First-principles data

We ran DFT (r2SCAN) on LiCu₃Si (P4/nmm, tetragonal) and found that its cell volume per atom is 11.5 A^3/atom.
In experiments on HfSiO4 (I41/amd), the formation enthalpy is -2050 kJ/mol (powder, 298 K, drop solution calorimetry). We ran r²SCAN0 on HfSiO4 (I41/amd) and found that its formation enthalpy is -3.53 eV atom⁻¹.
When SrCeN₂ (Pmmm, orthorhombic) is calculated with DD-r²SCANH with spin-orbit coupling, the calculated Eg is 0.87 eV.
When SrFe₂P₄ (I4/mmm, tetragonal) is calculated with DFT (PBE), the net magnetization is 0.00 μB per atom.
When CoNi₅Pt₂ (P4/mmm, tetragonal) is calculated with DFT (r2SCAN), the formation enthalpy is -0.09 eV atom⁻¹.
When NbI₄Cl (I4, tetragonal) is calculated with r²SCAN+rVV10, the cell volume per atom is 38.4 A^3/atom.
We ran DFT (PBE) on Th₃Ni₃Sb₄ (I4̄3d, cubic) and found that its cell volume per atom is 22.4 A^3/atom.
We ran DFT (r2SCAN) on Ba₄MgZr₃O₁₁ (Amm2, orthorhombic) and found that its cell volume per atom is 15.7 A^3/atom.
When Cs4AuCl3 (Pm-3m) is calculated with DFT (r2SCAN), the formation enthalpy is -1.75 eV atom⁻¹.
We ran hybrid DFT (HSE06) on CdZrF6 (Fm-3m) and found that its net magnetization is 0.00 μB per atom.
When Tb(OH)3 (P63/m) is calculated with DFT (r2SCAN) (remark: 4f levels left out), the calculated Eg is 4.68 eV.
When Li11Ni2N5 (P1) is calculated with DFT (r2SCAN), the net magnetization is 0.00 μB per atom.